An O atom (bonded to 2 In, 1 Ga and 1 Zn; 3.13 Å from the defect) at an O vacancy (charge 0; the missing O was bonded to 2 In and 1 Ga; nearest metals Ga at 1.6 Å, In at 1.8 Å, In at 2.4 Å, Ga at 3.3 Å and Zn at 3.4 Å) in a-InGaZnO4 (cooling rate 3 K/ps) was studied in r2SCAN (remark: such values missed their lab check; a learned potential made the glass), where its ¹⁷O quadrupolar coupling constant C_Q equals 2.14 MHz and its EFG asymmetry parameter η equals 0.10. Within r²SCAN on HSE06 geometries, the point defect W_i in 4H-SiC (4H polytype, charge +3, spin 1/2, about Cs symmetry, nucleus: C with 4 Si at 1.83 to 1.90 Å, 3.94 Å from the atom with the most spin, mean of 2 alike) (remark: in a test radical the isotropic part was over 25% off the all-electron value) is found to have a ¹³C isotropic hyperfine parameter a_iso of 15.7 MHz and a dipolar part of the ¹³C hyperfine interaction, (A∥ − A_iso)/2 of 1.86 MHz. a 4-atom Ta cluster on bare WC(0001), ending in W (unreacted with the surface) was studied in PBEsol (remark: the same calculation in r2SCAN+rVV10 missed its lab check), where its energy of the heaped or upright form less the flat-lying form equals 1.10 eV. the HCOOH* + O* → HCOO* + OH* step on the (10-11) surface of Ru was studied in RPBE//rev-vdW-DF2 (remark: the top lies below the separated reactants or products), where its reaction barrier referenced to the separately adsorbed reactants equals -0.08 eV. The point defect Zr_Sn in rutile SnO2 (P4_2/mnm) was studied in DD-RSH-CAM (remark: this charge state isn't settled), where its r_min(Zr–O), charge state q = +2 equals 1.96 angstrom, its off-centre displacement of the Zr atom at charge +2 equals 0.36 angstrom, its r_min(Zr–O), charge state q = +1 equals 1.98 angstrom and its off-centre displacement of the Zr atom at charge +1 equals 0.21 angstrom. the gas-phase dissociative ionization e⁻ + Rh(NMe2)2 → Rh(NMe2) + NMe2⁺ + 2 e⁻ was studied in ωB97M-V//ωB97X-D3(BJ) (remark: not checked against measurements; a ground state's spin is unsure; the ion is taken intact, though it has a lower isomer), where its 0 K thermochemical limit for the reaction equals 11.32 eV. Within RPBE, full-Heusler Ni2HfSn is found to have an a-axis length of 6.339 angstrom. Experimentally, it has a = 6.24 Å (diffraction). the short-circuited TaC(111)/wz-Al0.75Sc0.25N(0001)/TaC(111) heterostructure with each electrode terminated by its C plane (t = 8 cation layers, ordered zigzag chains of minority cations, TaC (B1) strained to film, monodomain, abrupt interfaces, layers numbered along +P) was studied in r²SCAN+rVV10 (remark: not checked against measurements), where its mean QTAIM charge of the cations in cation plane 7 equals 2.26 e and its mean QTAIM charge of the cations in cation plane 8 equals 2.24 e. The initial uptake of HfCl4 after the inhibitor (dimethylamino)trimethylsilane (100 Pa; a layer with a one-molecule gap in each cell wherever it stays, which leaves SiOCH with none) on bare Cu(111) versus methylated amorphous SiO2 (a model of SiOCH), with 2.8 Si-CH3 and 1.4 OH per nm² (precursor gas at 10 Pa) was studied in transition-state theory on rev-vdW-DF2//r²SCAN+rVV10 (no better than guessing on published processes) (remark: this method missed its lab check on sticking probabilities; first steps on ideal surfaces, not a film's selectivity; one patch of a glass that a learned potential made; the limits are for a further step that takes 1 s or no time; the slab may have a lower form; this approach missed its lab check on selectivity), where its lower bound on log10 of the ratio of uptake rates, Cu(111) to SiOCH, at 150 °C equals -7.3, its lower bound on log10 of the ratio of uptake rates, Cu(111) to SiOCH, at 250 °C equals -8.1, its lower bound on log10 of the ratio of uptake rates, Cu(111) to SiOCH, at 350 °C equals -8.7, its orders of magnitude by which uptake on Cu(111) is faster than on SiOCH at 150 °C, upper limit equals 1.5, its orders of magnitude by which uptake on Cu(111) is faster than on SiOCH at 250 °C, upper limit equals 2.0 and its orders of magnitude by which uptake on Cu(111) is faster than on SiOCH at 350 °C, upper limit equals 2.3. The point defect Cl_O in ZrO2 (P4_2/nmc) was studied in HSE06, where its r_min(Cl–Zr), charge state q = +1 equals 2.43 angstrom, its off-centre displacement of the Cl atom at charge +1 equals 0.05 angstrom, its r_min(Cl–Zr), charge state q = -1 equals 2.40 angstrom and its off-centre displacement of the Cl atom at charge -1 equals 0.31 angstrom. the step MoCl4* + Zn* → MoCl3* + ZnCl* on Mo(110) with a preadsorbed Zn coverage of 14.3 nm⁻² (in-plane cell area 1.12 nm²) was studied in optB88-vdW//rev-vdW-DF2 (remark: the same calculation in rev-vdW-DF2 missed its lab check on clean surfaces' barriers), where its reaction barrier referenced to the separately adsorbed reactants equals 0.53 eV. Within HSE06, the point defect P_S in zinc-blende ZnS (F-43m) (most stable configuration of each charge state) (remark: not checked against measurements) is found to have a minimum principal component of the elastic dipole tensor, charge state +1, Fermi level at the valence band maximum (positive for expansion) of 3.5 eV, a middle eigenvalue of the elastic dipole tensor, charge state +1, EF at the valence band maximum (positive for lattice expansion) of 9.9 eV and a maximum eigenvalue of the elastic dipole tensor Pij for q = +1 and EF = E_VBM (positive = expansive) of 12.6 eV. Within RPBE//rev-vdW-DF2, N(CH3)2 on W(110) (in-plane cell area 1.14 nm²) (remark: a forced packing, past saturation) is found to have a coverage-dependent average formation energy per adsorbate, θ = 6.1 nm⁻², relative to CH4, NH3 and H2 in the gas phase of 2.97 eV and a coverage-dependent average formation energy per adsorbate, θ = 7.0 nm⁻², relative to CH4, NH3 and H2 in the gas phase of 3.72 eV. the reaction CH3CCC(CH3)O* → CH3CCCCH3* + O* on Al-terminated RuAl(100) was studied in rev-vdW-DF2, where its r(C···O) of the scissile bond in the transition structure equals 1.91 angstrom, its imaginary frequency of the transition state (magnitude, rigid slab) equals 230 cm^-1, its q_ads(TS), net Bader charge equals -3.08 e and its zero-point energy correction to the forward activation energy equals -0.08 eV. Within r2SCAN, hydrogen solute at the Σ7 CSL symmetric tilt boundary (321)[-111] in fcc rhodium (site of lowest segregation energy, one solute atom per 0.81 nm²) is found to have a smallest H-Rh spacing around the H solute of 1.79 angstrom, a Q_Bader(H solute) of -0.10 e and a Voronoi atomic volume of segregated H of 9.4 Å³. Within r²SCAN+rVV10, the short-circuited Mo(110)/Pca2_1-Hf0.5Zr0.5O2(001)/Mo(110) heterostructure (8 cation planes thick, ordered alloy, bcc Mo strained to fit the film, abrupt single-domain model, polarization counted from cubic fluorite, polarized from bottom to top, with one O vacancy between cation planes 5 and 6 from the bottom, on a site that is fourfold in the bulk, one per 79 Å², neutral cell, planes counted from the interface that the polarization points away from) (remark: not checked against measurements) is found to have a LDOS at EF (cation plane 7) of 0.0085 per eV per cation and a LDOS at EF (cation plane 8) of 0.16 per eV per cation. Ni(CO)4* dissociation to Ni(CO)3* and CO* on the mixed Ni/Si termination of NiSi(010) (b < a < c setting) was studied in r²SCAN+rVV10//rev-vdW-DF2 (remark: this method puts whole depositions too far uphill), where its reaction energy for separately adsorbed reactants and products equals -0.78 eV. The reaction Hf(NO3)4 → Hf(NO3)3* + NO3* on amorphous HfO2 with 6.7 OH/nm² (1.19 nm² surface unit cell, gas-phase pressure of 10 Pa) was studied in transition-state theory on r²SCAN+rVV10 (remark: this method missed its lab check on sticking probabilities; a higher saddle may lie on the way; a lower, reacted state exists; one patch of a glass that a learned potential made), where its Arrhenius activation energy for reaction from the adsorbed state (250 °C) equals 0.27 eV, its log10 of the attempt frequency for reaction from the adsorbed state in s⁻¹ at 250 °C equals 13.8, its log10(k/s⁻¹) from the adsorbed state at 250 °C equals 11.2, its log10(k_rev/s⁻¹) at 250 °C equals 7.9 and its base-10 logarithm of the per-site forward rate in s⁻¹ at 250 °C, assuming no reverse reaction equals 4.0. a Ge dangling bond with two Ge and one Si back-bond near the SiO2/Si0.25Ge0.75(001) interface, the Si0.25Ge0.75 relaxed (0.5 Å into the Si0.25Ge0.75 from interface 2, total charge +1, reaction: Ge-H + H in a bond of the channel → bare Ge + H2) was studied in HSE06 (remark: one path at one site in one model; the reactants have a lower arrangement; this method missed its lab check), where its activation energy of the forward reaction equals 0.96 eV and its reaction energy, ΔE equals 0.18 eV. the aqueous cleavage of the Si-N bond of Si(OH)3-NHSiH3 (a cluster model of silicon nitride) by water (helped by H2PO4⁻) (3 further explicit waters, etchant at 1 mol/L, associative path) was studied in ωB97M-V/SMD//B3LYP-D4 (remark: this method missed its lab check; ωB97M-V's Si-N barriers are far below those from measured etch rates), where its gas-phase electronic contribution to the activation free energy at 25 °C equals -47.6 kJ mol⁻¹, its continuum solvation contribution to the Gibbs energy of activation at 25 °C equals 37.0 kJ mol⁻¹, its contribution of the zero-point energy change to the free energy of activation at 25 °C equals 10.1 kJ mol⁻¹, its thermal enthalpy contribution to the Gibbs free energy of activation at 25 °C equals -1.9 kJ mol⁻¹ and its entropic contribution (−TΔS‡) to the Gibbs free energy of activation at 25 °C equals 57.7 kJ mol⁻¹. Within PBEsol, Pt (Fm-3m) (sheared along [100] on (001), cell otherwise free to relax) (remark: the same calculation in r2SCAN missed its lab check; sensitive to the electronic smearing) is found to have a theoretical shear strength at the first true-stress peak of 2.50 GPa. the reaction CHNH* → CNH* + H* on Si-terminated C49-TiSi2(021) (axes a < c < b) was studied in r²SCAN+rVV10//rev-vdW-DF2 (remark: not checked against measurements), where its reaction energy for separately adsorbed reactants and products equals 0.25 eV. Within r2SCAN, an O atom (neighbours Ga at 1.86 Å (which has 3 O), Zn at 1.90 Å (4 O), Zn at 1.94 Å (5 O); 2.87 Å from the defect) at an O vacancy (charge +1; the missing O was bonded to 2 Ga and 1 Zn; nearest metals Ga at 1.6 Å, Zn at 2.6 Å, Ga at 2.7 Å, Ga at 3.1 Å and Zn at 3.2 Å) in amorphous Ga-Zn oxide (Ga:Zn = 1:1) (remark: a learned potential made the glass; this form is never the stable one in HSE06) is found to have a spin-up minus spin-down s-electron count in the atomic PAW sphere of 0.007 electrons and a l = 1 projected spin population in the atom's PAW augmentation sphere of 0.056 electrons. an isolated pair of neutral Zr and Bi atoms (lowest electronic state found, classical scattering by the repulsive part of the potential, by centre-of-mass energy) was studied in scalar-relativistic LDA (remark: not checked against measurements), where its σm at 100 eV equals 5.82 Å², its σm at 300 eV equals 3.69 Å², its σm at 1000 eV equals 2.09 Å² and its σm at 3000 eV equals 1.15 Å².